crystal	symmetry	case	functional	remark	volume [Å³ per atom]	measured
SnGeSSe3	P3m1	+2% uniaxial strain along [1-100]	r2SCAN+D3(BJ)	-	24.0	-
SiGeO$_{4}$	I4$_{1}$md	+1% axial strain in the [001] direction	PET-MAD-S 1.6 (machine-learned potential)	-	8.6	-
AlBAs$_{2}$	R3m	-	PET-MAD-S 1.6 (machine-learned potential)	-	18.2	-
CuW	R-3m	-	SevenNet-l3i5 (machine-learned potential)	-	14.5	-
Bi$_{2}$SnCa	P4/mmm	-	AM05	-	29.3	-
Hf$_{2}$SrBaO$_{6}$	P4/mmm	-1% axial strain in the [110] direction	GGA-PBE	doubtful: the cells may differ in a second way, such as a distortion that only some of them made, so their differences needn't come from the stated change	14.5	-
ZnCd$_{3}$S$_{2}$Se$_{2}$	Pm	(001) plane strained biaxially by +2.4%	Stillinger-Weber (force field)	-	25.8	-
GaInScN$_{3}$	P3m1	(10-10) plane strained biaxially by -1.6%	GGA-PBEsol	-	10.8	-
KYS2	R-3m	+1.5% biaxial strain in the (0001) plane	GGA-PBE	-	26.7	unstrained KYS2 (R-3m): volume = 25.54 Å³/atom (293 K, diffraction)
PtGeSSe	P4mm	-	GGA-PBEsol	-	17.7	-
MgBa$_{2}$Br$_{6}$	P-3m1	-	GGA-PBE	-	35.2	-
Ge$_{3}$Si$_{3}$N$_{8}$	Imm2	-4.5% axial strain in the [100] direction	PET-OMat-S (machine-learned potential)	-	9.0	-
Ti$_{4}$CN$_{3}$	Pm-3m	-	GFN1-xTB (tight binding)	-	9.4	-
LaB$_{6}$	Pm-3m	+0.75% axial strain in the [001] direction	r²SCAN	-	10.3	unstrained LaB6 (Pm-3m): volume = 10.26 Å³/atom (diffraction)
CoTa$_{2}$	I4/mcm	(001) plane strained biaxially by -1%	SevenNet-l3i5 (machine-learned potential)	-	15.5	unstrained CoTa2 (I4/mcm): volume = 15.49 Å³/atom (diffraction)
Cd3SeTe2	I-4m2	at 3 GPa	GGA-PBEsol	-	30.3	-
VAgO$_{2}$	P4$_{1}$2$_{1}$2	-	PBE+U	-	15.4	-
Zr$_{2}$CN	R-3m	-	MACE-MPA-0 (machine-learned potential)	-	12.7	-
Al$_{3}$GaO$_{6}$	R-3	+1.5% axial strain in the [0001] direction	GGA-PBEsol	-	9.5	-
hcp Cu	P63/mmc	-	PET-OMat-S (machine-learned potential)	-	11.8	Cu (Fm-3m): volume = 11.81 Å³/atom (diffraction)
Ge$_{2}$SSe	P4/nmm	-	DFT-LDA	-	19.8	-
ZnCdMg$_{2}$O$_{4}$	P4/mmm	-	r2SCAN+rVV10	-	10.5	-
Ga$_{2}$In$_{3}$Sb$_{5}$	Cm	+2.4% axial strain in the [100] direction	GGA-PBEsol	-	32.6	-
Zr2PbSiO8	I-4m2	-	revPBE	-	13.1	-
Ta2Co3P	P63/mmc	-	GGA-PBE	-	12.5	-
VHfSiGe	Pmm2	(001) plane strained biaxially by +3.6%	GGA-PBEsol	-	16.3	-
Zr4LiAlC2	P-6m2	-	PET-OMat-S (machine-learned potential)	-	18.1	-
Te$_{5}$Se$_{7}$	P1	(001) plane strained biaxially by -2%	r2SCAN+D3(BJ)	doubtful: it relaxed to a cell whose proportions differ from the given one's by over 8%	29.9	-
Ti2V2AlN3	P63mc	at 4 GPa	GGA-PBE	-	10.7	-
IrMoSi4Ti2	No. 6	-	GGA-PBE	-	14.5	-
Sn$_{2}$LuCsO$_{6}$	I-42m	-	GGA-PBE	-	14.2	-
TlCr$_{3}$B$_{4}$	Pmmm	-	GGA-PBE	-	10.1	-